Calculated properties

TiTaSiGe (Pmmm)
functional: MACE-MPA-0 (machine-learned potential)
remark: without LO-TO splitting
highest zone-center phonon: 354 cm⁻¹

HfZrO₄ (hafnium zirconium oxide) (Cmmm)
functional: SevenNet-l3i5 (machine-learned potential)
remark: without LO-TO splitting
highest zone-center phonon: 759 cm⁻¹

TaAs (tantalum arsenide) (I4₁md)
functional: LDA
remark: without LO-TO splitting
highest zone-center phonon: 263 cm⁻¹
experiment: highest zone-centre phonon 260.9 cm⁻¹ (non-centrosymmetric body-centred tetragonal, single crystal, 300 K, polarized Raman scattering)

orthorhombic tridymite (SiO₂) (C222₁)
functional: r2SCAN
remark: without LO-TO splitting
highest zone-center phonon: 1259 cm⁻¹
experiment: SiO2 (rutile (stishovite), P42/mnm): highest zone-centre phonon 967 cm⁻¹ (Raman scattering)